Computed values

Compound & Space group & System & measured & Theory & Remark & Result \\
\hline
Ti5Te & Cmmm & (100) surface, 4.0 Å film & - & hybrid DFT (HSE06) & - & electronic density of states near the Fermi level (within about 0.2 eV) 0.790 states/eV per atom \\
Co6 Ir6 Mo1 Ta2 W1 & Imm2 & - & - & DFT-LDA & - & calculated energy gap 0.00 eV \\
Ta$_{8}$Zn & - & (110) slab, about 14 Å thick & - & hybrid DFT (HSE06) & - & calculated energy gap 0.00 eV \\
Au$_{5}$In & R32, rhombohedral & lead substituting for indium, 1 in 4 & - & TM & doubtful & electronic density of states near the Fermi level (within about 0.4 eV) 0.333 states/eV per atom \\
Ni$_{6}$AuZn$_{5}$ & P2/m, monoclinic & neutral missing zinc atom (next to 8 Ni and 4 Zn), 24-atom cell & - & DFT (r2SCAN) & - & electronic density of states near the Fermi level (within about 0.4 eV) 0.602 states/eV per atom \\
Co$_{5}$NiPt$_{2}$ & Amm2, orthorhombic & - & - & N12 & doubtful: it includes the strain energy of another functional's geometry & formation energy referenced to the Cmmm phases of Co$_{5}$Pt$_{3}$ and Co$_{5}$Ni$_{3}$ 0.600 meV atom⁻¹ \\
C11b Cr2Al & I4/mmm & Re substituting for Cr, 1 in 18 & - & DFT (PBEsol) & - & electronic density of states near the Fermi level (within about 0.4 eV) 0.755 states/eV per atom \\
La$_{2}$CuSbS$_{5}$ & Ima2, orthorhombic & phosphorus substituting for antimony, 1 in 4 & undoped La2CuSbS5 (Ima2): band gap = 2.06 eV & hybrid DFT (HSE06) & - & calculated largest energy gap near the Fermi level 2.409 eV; calculated HOMO-LUMO gap 2.409 eV \\
In$_{3}$Ga$_{5}$P$_{8}$ & Cm, monoclinic & silicon substituting for gallium (site 2 of 5), 1 in 15 & - & DFT (PBEsol) & doubtful: the moment doesn't fit the electron count, so bands are partly filled on this k-mesh & cell spin magnetic moment 0.555 μ_B; maximum spin magnetic moment on a single atom 0.038 μ_B \\
AuCrTe2 & R-3m & (10-10) surface, 6.8 Å film & - & optPBE-vdW & - & WF 4.84 eV \\
AgCu$_{3}$ & R$\bar{3}$m, rhombohedral & - & - & DFT (PBEsol) & - & lowest zone-centre optic mode frequency (negative when imaginary) 37.92 1/cm \\
Co$_{3}$NiSe$_{8}$ & C2/m, monoclinic & - & - & PET-OMat-S (machine-learned potential) & doubtful: it includes the strain energy of another functional's geometry & formation energy per atom -0.28 eV atom⁻¹ \\
Y8GeAs4S3 & R-3m & Sn substituting for As (site 2 of 2), 1 in 8 & - & hybrid DFT (HSE06) & - & substitution energy E$_{sub}$ 2.56 eV \\
NbO-type MoN & - & carbon substituting for nitrogen, 1 in 12 & - & MS-B86bl & doubtful: it includes the strain energy of another functional's geometry & substitution energy E$_{sub}$ 1.97 eV \\
Al$_{3}$As$_{2}$Sb & P6$_{3}$mc, hexagonal & - & - & WC & doubtful: it includes the strain energy of another functional's geometry & formation energy per atom -0.31 eV atom⁻¹ \\
Mg$_{3}$S$_{2}$Se & Immm, orthorhombic & (010) surface, 10.6 Å film & - & HISS & - & calculated minimum vertical band gap 4.078 eV \\
BaMgGa$_{3}$ & I$\bar{4}$m2, tetragonal & neutral interstitial boron atom, 25-atom cell & - & hybrid DFT (HSE06) & - & electronic density of states near the Fermi level (within about 0.4 eV) 0.294 states/eV per atom \\
RhPtNiAl3 & P4mm & Fe substituting for Al (14-fold site), 8.33% Fe & - & DFT (PBEsol) & - & cell parameter a 2.927 angstrom; c-axis lattice parameter 9.133 angstrom; avg. dopant–NN distance (14 neighbors) 2.701 angstrom; volume change per atom -0.291 % \\
Ba$_{2}$SeTe & R$\bar{3}$m, rhombohedral & (11$\bar{2}$0) surface, 14.3 Å film & - & hybrid DFT (HSE06) & - & calculated energy gap 2.29 eV \\
CaMnIn$_{4}$Se$_{8}$ & R3m, rhombohedral & arsenic substituting for selenium (next to 4 In), 1 in 16 & - & DFT (r2SCAN) & - & substitution energy E$_{sub}$ 1.37 eV \\
Fe$_{6}$CoPt$_{2}$Ni & P4mm, tetragonal & copper substituting for iron (next to 4 Fe and 8 Pt), 16.7% Cu & - & DFT-LDA & - & electronic density of states near the Fermi level (within about 0.4 eV) 1.002 states/eV per atom; spin polarization near the Fermi level -25.19 %; cell spin magnetic moment 15.63 μ_B; maximum spin magnetic moment on a single atom 2.714 μ_B \\
CoPd & - & (0001) slab, about 8 Å thick ({111} on the underlying cubic axes) & - & hybrid DFT (HSE06) & doubtful: the run may have ended in a false, metastable or unconverged electronic or spin state & WF 4.63 eV \\
BaCdP2O7 & P-1 & neutral P-on-Cd antisite, 44-atom cell, from the pure elements & - & hybrid DFT (HSE06) & - & E$_{form}$ 3.16 eV \\
RbCoCl3 & P63/mmc & Bi substituting for Co, 1 in 6 & - & DFT (r2SCAN) & - & electronic density of states near the Fermi level (within about 0.4 eV) 0.338 states/eV per atom; spin polarization near the Fermi level -99.33 %; cell spin magnetic moment 14 μ_B; maximum spin magnetic moment on a single atom 2.529 μ_B \\
BaAg$_{2}$Al$_{2}$ & I4/mmm, tetragonal & - & - & DFT (PBEsol) & - & atomic volume 23.1 Å3/atom \\
scheelite-type ScVO$_{4}$ & - & (101) surface, 13.2 Å film & bulk ScVO4 (I41/amd): optical gap = 3.49 eV (77 K, lowest band of the luminescence excitation spectrum) & hybrid DFT (HSE06) & - & calculated energy gap 4.21 eV \\
YScInN3 & Pmmn & (010) surface, 11.8 Å film & - & DFT (r2SCAN) & - & E$_{vac}$ − E$_{CBM}$ 2.37 eV \\
HfZrCl$_{4}$Br$_{4}$ & P2, monoclinic & - & - & HSE06+D3(BJ) & - & atomic volume 29.1 Å3/atom \\
Fe$_{8}$Pt & I4/mmm, tetragonal & - & - & DFT (PBEsol) & - & net magnetization 2.23 Bohr magnetons per atom \\
Ag2ZnSnSTe3 & No. 8 & Bi-on-Te substitution (site 2 of 2), 1 of 12 replaced & - & DFT (r2SCAN) & doubtful & substitution energy E$_{sub}$ 1.14 eV \\
Ti2GaGe3 & Amm2 & - & - & hybrid DFT (HSE06) & - & electronic density of states near the Fermi level (within about 0.2 eV) 0.253 states/eV per atom \\
ZrRhAs & P$\bar{6}$2m, hexagonal & - & - & PET-OMat-S (machine-learned potential) & - & atomic volume 16.8 Å3/atom \\